DFT results

Measurements on GeS0.5Se0.5 (alloy, Pnma) find a smallest direct gap of 1.38 eV (polarised absorption and photoreflectance). Within HSE06@PBE, orthorhombic ordered GeS$_{0.5}$Se$_{0.5}$ (Pmc2$_{1}$, #26) is found to have a calculated minimum direct energy gap of 1.893 eV. A 2D form of 3R-MoS$_{2}$ (3-layer stack) was studied in MACE-MPA-0+D3(BJ) (machine-learned potential), where its cleavage energy equals 0.6 J/m^2. ScGaIn2O6 (R3) was studied in SevenNet-0 (machine-learned potential), where its elastic constant C$_{44}$ equals 44.84 GPa, its highest Gamma-point phonon wavenumber of the calculated cell equals 568.8 1/cm, its ν$_{H}$ equals 0.302, its longitudinal wave velocity of the polycrystalline aggregate equals 5.856 km/s, its polycrystalline transverse sound velocity equals 3.118 km/s and its elastic-constant Debye temperature T$_{D}$ equals 444.1 K. In the lab, Ni3Sn4 (C2/m) shows a = 12.214, b = 4.06, c = 5.219 Å (diffraction, on the paper's own axes) and a density of 8.65 g/cm³ (298 K). monoclinic Ni$_{3}$Sn$_{4}$ (C2/m, #12) was studied in r²SCAN, where its a equals 12.18 Å, its length of lattice vector b equals 4.064 Å, its cell parameter along the c axis equals 5.204 Å, its calculated density equals 8.690 g cm⁻³, its nearest-neighbor distance averaged over all atoms equals 2.586 Å and its cell angle beta (conventional cell) equals 105.1 degrees. Within LDA, the (010) surface of BiSeCl (Pnma) (6.2 Å film) is found to have a calculated minimum direct energy gap of 1.418 eV. A Nb$_{\mathrm{Ta}}$ center (site 4 of 4) in orthorhombic Ta$_{3}$S$_{2}$ (Aem2, #39) (1 in every 24 substituted) was studied in PBE, where its calculated occupied-unoccupied gap equals 0.000 eV. a cubic Zr$_{3}$Al(111) slab (Pm-3m, #221) (film 5.1 angstroms in thickness) was studied in PBEsol (remark: doubtful: it includes the strain energy of another functional's geometry), where its surface formation energy equals 1.8 J/m^2. a rhombohedral Pb$_{4}$SnSe$_{5}$(11-20) slab (R-3m, #166) (film 4.4 angstroms in thickness) was studied in LDA, where its calculated band gap E$_{g}$ equals 1.3 eV. Within PBE, a pyrite-type PtSb$_{2}$(001) slab (Pa-3, #205) (film 13.1 angstroms in thickness) is found to have a surface formation energy of 0.7 J/m^2. Experiment gives GaS (P63/mmc) a volume of 21.57 Å³/atom (diffraction). Within LDA, rhombohedral GaS (R-3m, #166) is found to have a mean atomic volume of 21 A^3/atom. Within HSE06, a 2D form of SnPt$_{2}$S$_{2}$Te$_{2}$Se$_{2}$ is found to have an ionization potential of 6.1 eV. A v$_{\mathrm{Sb}}$ (q = 0) center (8-fold site) in tetragonal Hf$_{2}$GaSb$_{3}$ (P-4m2, #115) (supercell size: 24 atoms) was studied in PBEsol, where its average outward movement of the atoms coordinating the defect site equals -0.084 Å and its maximum host-atom displacement equals 0.204 Å.